According to r²SCAN, WBe₂ (space group No. 227) has a net spin moment of 0.00 μB/atom.
At the r2SCAN+rVV10 level, K2NiF4-type Rb2ZnF4 (space group I4/mmm) shows a lowest optical phonon frequency at Γ of 81 cm-1 and a highest Γ-point phonon frequency including LO–TO splitting of 433 cm-1.
According to HSE06, Ca2Hg3Zn2F10 (space group P-1) has a computed band gap Eg of 3.02 eV.
At the HSE06 level, Ba₂H₂BrF (space group No. 156) shows a computed band gap Eg of 4.15 eV.
According to r2SCAN+rVV10, ordered Mg₀.₅Cd₀.₅ (space group No. 221) has a bandwidth of hyperbolic dispersion of 0.00 eV, a chroma of 3, a CIE 1976 lightness (L*) of 93, an a* (+ red, − green) of -3, a b* of -1 and a minimum plasma energy over polarizations of 8.54 eV.
According to r²SCAN, Mg₂InB₃ (space group No. 12) has a net spin moment of 0.00 μB/atom.
At the r2SCAN+rVV10 level, mercury selenogallate (space group No. 121) shows an electron Fröhlich coupling constant α of 0.45, a large-polaron binding energy Ep (electrons) of 9.6 meV, a Fröhlich hole–LO-phonon coupling constant α of 0.99, a binding energy of the large hole polaron of 21.6 meV, a mean longitudinal optical phonon energy ħω_LO of 21 meV and a static dielectric constant used in the polaron calculation of 12.4.
At the r²SCAN level, NaBO2 (space group P21/c) shows a theoretical density of 2.13 g/cm³ and an atomization energy per atom of 5.63 eV atom⁻¹. As measured, NaBO2 (phase not stated) has a density of 2.46 g/cm³ (298 K, hexagonal crystals).
At the r²SCAN level, Ac₂Hf₃O₉ (space group No. 12) shows a ΔHf of -3.76 eV atom⁻¹.
According to r²SCAN, Ho₂Ni₂BeB₆ (space group No. 65) has a theoretical density of 7.73 g/cm³, an energy above the convex hull of competing phases of 14 meV atom⁻¹ and a density of states at the Fermi level of 0.28 per eV per atom.
At the r²SCAN level, Mg₂Tl (space group No. 189) shows a ΔHf of -0.06 eV atom⁻¹.
According to PBEsol, at 300 K with vibrations, Fe₄GaB₄ (space group No. 71) has a vibrationally corrected PBEsol equilibrium volume at 300 K of 8.49 A^3/atom.
At the r²SCAN level, CuZnGa (space group No. 216) shows a shear modulus μ of 26.1 GPa and a Young's modulus of elasticity of 71.8 GPa.
At the a calculation of effective masses (r2SCAN on HSE06's structure, without spin-orbit coupling) level, NaSbS2 (space group Pc) shows an effective hole mass mh* along the direction of smallest mass of 0.55 m₀, an effective hole mass mh* along the direction of largest mass of 2.20 m₀, an energy separation to the next band at the valence band maximum of 0.26 eV, a smallest splitting between the lowest and next conduction bands near the conduction band minimum of 0.07 eV, a minimum splitting between the top two valence bands near the VBM of 0.17 eV and a direction-averaged effective mass of electrons or holes, whichever is heavier (r2SCAN) of 0.86 m₀.
At the r²SCAN level, BaNdGaO₄ (space group No. 19) shows a theoretical density of 6.65 g/cm³ and an energy above the convex hull of competing phases of -13 meV atom⁻¹.
According to a model fitted to full electron-phonon transport (PBEsol, on bands fitted to HSE06's, with spin-orbit coupling), Ra₂AgBi (space group No. 225) (carriers: holes) has a peak directionally averaged thermoelectric power factor for holes, predicted by a model fit to full matrix elements of 37 μW/(cm K²).
According to HSE06, Rb₂PtCl₄F₂ (space group No. 139) has a computed direct band gap of 3.22 eV.
According to r2SCAN+rVV10, ZnGa2SiP4 (space group I-42m) has a lowest optical phonon frequency at Γ of 108 cm-1 and a highest Γ-point phonon frequency including LO–TO splitting of 495 cm-1.
According to r²SCAN, SrCuAs (space group P63/mmc) has a shear modulus μ of 47 GPa and a Young's modulus of elasticity of 112 GPa.
At the r²SCAN level, Na₂ZnPCl (space group No. 194) shows a net spin moment of 0.00 μB/atom.
At the r²SCAN level, SrIn2 (space group P63/mmc) shows a bandwidth of hyperbolic dispersion of 0.00 eV, a chroma of 4, a CIE 1976 lightness (L*) of 86, an a* (+ red, − green) of 1, a b* of 4 and a minimum plasma energy over polarizations of 1.16 eV.
At the r2SCAN, averaged at 300 K level, gold monochloride (space group No. 67) shows an average hole effective mass of 0.61 m₀.
According to r2SCAN+rVV10, lanthanum ditelluride (space group No. 129) has a mean atomic volume of 31.8 A^3/atom. In the lab, LaTe2 (P4/nmm) shows a volume of 31.74 Å³/atom (diffraction).
At the an independent-particle absorption spectrum (r2SCAN, shifted to G0W0's gap) level, thortveitite-type Ca2As2O7 (space group C2/m) shows a birefringence at 230 nm of 0.018, a refractive index n (λ = 230 nm) of 1.74 and a computed absorption onset offset E_onset − Eg of 0.05 eV.
According to r²SCAN, BaCaN (space group No. 160) has a net spin moment of 0.00 μB/atom.
According to r²SCAN, KNaZnO₂ (space group No. 12) has a net spin moment of 0.00 μB/atom.
According to DD-r2SCANH with spin-orbit coupling, Ca₄ICl₃F₄ (space group No. 99) has a computed band gap Eg of 7.92 eV.
According to a learned potential, which relaxed it where DFT didn't, ScTi₂Se₃ (space group No. 164) has a MLIP equilibrium volume V0 of 18.82 A^3/atom, a MLIP formation energy of the MLIP-relaxed structure of -1.266 eV atom⁻¹ and a ΔE_hull from MLFF-only structural relaxation of 211 meV atom⁻¹.
According to r²SCAN, Pb(SCN)Cl (space group P-1) has a mean atomic volume of 22.8 A^3/atom. When Pb(SCN)Cl (Pnma) is measured, the volume is 20.74 Å³/atom (293 K, diffraction).
At the r2SCAN, averaged at 300 K level, AgLuS₂ (space group No. 109) shows an average hole effective mass of 0.61 m₀.
According to r2SCAN+rVV10, Rb₂AgBiBr₆ (space group No. 225) has an effective hole mass mh* along the direction of largest mass of 0.39 m₀, an energy separation to the next band at the valence band maximum of 0.71 eV, a smallest splitting between the lowest and next conduction bands near the conduction band minimum of 2.10 eV, a minimum splitting between the top two valence bands near the VBM of 0.61 eV, a heaviest directional mass among electrons and holes of 0.39 m₀ and a greater of the density-of-states masses mde and mdh of 1.04 m₀.
According to r²SCAN, Li₂CaMgCl₆ (space group No. 15) has a computed band gap Eg of 6.05 eV.